Computed values

Q: What does PET-MAD-S 1.6 (machine-learned potential) give for cesium rubidium zirconium fluoride (CsRbZrF6) [P-3m1]?
A: The volume is 18.5 Å^3/atom.

Task: estimate the DFT (r2SCAN) result for ordered Si0.5Ge0.5O2 [C2221].
Answer: volume 14.3 Å^3/atom

Q: What does SevenNet-0 (machine-learned potential) give for KNa3Se2 [C2/m]?
A: The volume is 30.4 Å^3/atom.

Task: estimate the PET-OMat-S (machine-learned potential) result for CdAlCrS4 [Imma].
Answer: volume 19.7 Å^3/atom

Task: estimate the PET-OMat-S (machine-learned potential) result for Ti3CN2 [Immm].
Answer: volume 9.8 Å^3/atom

Q: What does DFT (PBEsol) give for cadmium zirconium oxide (CdZrO3) [R3c]?
A: The volume is 12.9 Å^3/atom.

Task: estimate the DFT (PBEsol) result for the Ru-Ir compound RuIr [P4/mmm].
Answer: volume 13.7 Å^3/atom

In the lab, MgYAg (P-62m) shows a volume of 23.37 Å³/atom (diffraction).
Task: estimate the MACE-MPA-0 (machine-learned potential) result for the Mg-Y-Ag compound MgYAg [P-62m].
Answer: volume 23.9 Å^3/atom